Calculated properties

Ca<sub>6</sub>PtBi<sub>2</sub> (space group P-62m) was studied in r2SCAN+rVV10, where its μ_0M_s equals 0.033 T and its spin polarization P at the Fermi energy equals -70 %. TiCoPdSn (space group I-4m2) was studied in r²SCAN, where its μ_0M_s equals 0.23 T and its spin polarization P at the Fermi energy equals -37 %. Ba<sub>4</sub>AgInO (space group Cmcm) was studied in r²SCAN, where its μ_0M_s equals 0.010 T and its spin polarization P at the Fermi energy equals 27 %. Within r²SCAN, VRu<sub>3</sub> (space group P6<sub>3</sub>/mmc) is found to have a μ_0M_s of 0.067 T and a spin polarization P at the Fermi energy of 12 %. CrNi<sub>5</sub>Rh<sub>2</sub> (space group Pbam) was studied in r²SCAN, where its μ_0M_s equals 0.24 T and its spin polarization P at the Fermi energy equals -69 %. Within r2SCAN+U+rVV10, Cs2CoI5 (space group I4mm) is found to have a μ_0M_s of 0.065 T. K2AgPuCl6 (space group P21/c) was studied in r2SCAN+U, where its μ_0M_s equals 0.20 T. Within r²SCAN, YMg<sub>7</sub> (space group Fm-3m) is found to have a μ_0M_s of 0.11 T and a spin polarization P at the Fermi energy of -15 %. BaIn(AsO4)2 (space group C2/m) was studied in r²SCAN, where its μ_0M_s equals 0.062 T and its spin polarization P at the Fermi energy equals -98 %. Within r²SCAN, Sc<sub>2</sub>Fe<sub>3</sub>Cu (space group P6<sub>3</sub>/mmc) is found to have a μ_0M_s of 0.73 T and a spin polarization P at the Fermi energy of -45 %. Y<sub>3</sub>ZnSi<sub>3</sub> (space group Imm2) was studied in r²SCAN, where its μ_0M_s equals 0.039 T and its spin polarization P at the Fermi energy equals -10 %. CsBaUCl<sub>6</sub> (space group P-31c) was studied in r2SCAN+U, where its μ_0M_s equals 0.094 T. Within r²SCAN, Fe3Rh2 (space group I4/mmm) is found to have a μ_0M_s of 2.04 T and a spin polarization P at the Fermi energy of -70 %. When Fe0.6Rh0.4 (alloy) is measured, the saturation moment per atom is 2.26 μB (0 K). Ni<sub>3</sub>Cu (space group Cmmm) was studied in r²SCAN, where its μ_0M_s equals 0.49 T and its spin polarization P at the Fermi energy equals -67 %. Within r²SCAN, Gd<sub>5</sub>Y<sub>11</sub>O<sub>24</sub> (space group P1) is found to have a μ_0M_s of 0.13 T. Within r²SCAN, V3Fe4Al (space group Pmmm) is found to have a μ_0M_s of 0.44 T and a spin polarization P at the Fermi energy of -19 %. Sr<sub>5</sub>MnFe<sub>4</sub>O<sub>10</sub> (space group Fmmm) was studied in r2SCAN+U, where its μ_0M_s equals 0.17 T. Within r2SCAN+rVV10, BaN (space group C2/m) is found to have a μ_0M_s of 0.062 T and a spin polarization P at the Fermi energy of -27 %. CaAcOsO<sub>6</sub> (space group P312) was studied in r²SCAN, where its μ_0M_s equals 0.085 T and its spin polarization P at the Fermi energy equals 100 %. CoTi<sub>4</sub>S<sub>8</sub> (space group C2/m) was studied in r²SCAN, where its μ_0M_s equals 0.074 T and its spin polarization P at the Fermi energy equals -30 %. Within r²SCAN, cubic Laves phase NpFe<sub>2</sub> is found to have a μ_0M_s of 0.016 T and a spin polarization P at the Fermi energy of -84 %. As measured, NpFe2 (Fd-3m) has a saturation moment per atom of 0.867 μB (cubic Laves phase (MgCu2 type), magnetization). Within r2SCAN+U, Na<sub>3</sub>Ca<sub>2</sub>UO<sub>6</sub> (space group C2/m) is found to have a μ_0M_s of 0.070 T. RbCr<sub>3</sub>F<sub>9</sub> (space group P6/mmm) was studied in r2SCAN+U, where its μ_0M_s equals 0.63 T and its spin polarization P at the Fermi energy equals 100 %. K<sub>4</sub>NaMg<sub>3</sub>F<sub>12</sub> (space group Im-3m) was studied in r²SCAN, where its μ_0M_s equals 0.043 T and its spin polarization P at the Fermi energy equals -98 %. Rb3PuNb2O8 (space group P-3m1) was studied in r²SCAN, where its μ_0M_s equals 0.22 T. Within r²SCAN, Hf<sub>3</sub>NiCu<sub>2</sub> (space group Cmmm) is found to have a μ_0M_s of 0.085 T and a spin polarization P at the Fermi energy of 12 %. Within r²SCAN, FeNi<sub>3</sub> (space group Imm2) is found to have a μ_0M_s of 1.35 T and a spin polarization P at the Fermi energy of -74 %. In experiments on FeNi3 (phase not stated), the saturation magnetisation is 1.22 T. Within r²SCAN, TaNi<sub>8</sub> (space group I4/mmm) is found to have a μ_0M_s of 0.29 T and a spin polarization P at the Fermi energy of -68 %. GaVO3 (space group P63/mmc) was studied in r2SCAN+U, where its μ_0M_s equals 0.45 T. V<sub>2</sub>WMn<sub>3</sub> (space group P4/mmm) was studied in r²SCAN, where its μ_0M_s equals 0.30 T and its spin polarization P at the Fermi energy equals 41 %. Within r²SCAN, MnCo3 (space group I4/mmm) is found to have a μ_0M_s of 2.29 T and a spin polarization P at the Fermi energy of -64 %. When Co0.75Mn0.25 (alloy, Fm-3m) is measured, the saturation moment per atom is 0.5 μB (magnetisation). RbCuMnS3 (space group P21/m) was studied in r²SCAN, where its μ_0M_s equals 0.27 T and its spin polarization P at the Fermi energy equals 76 %.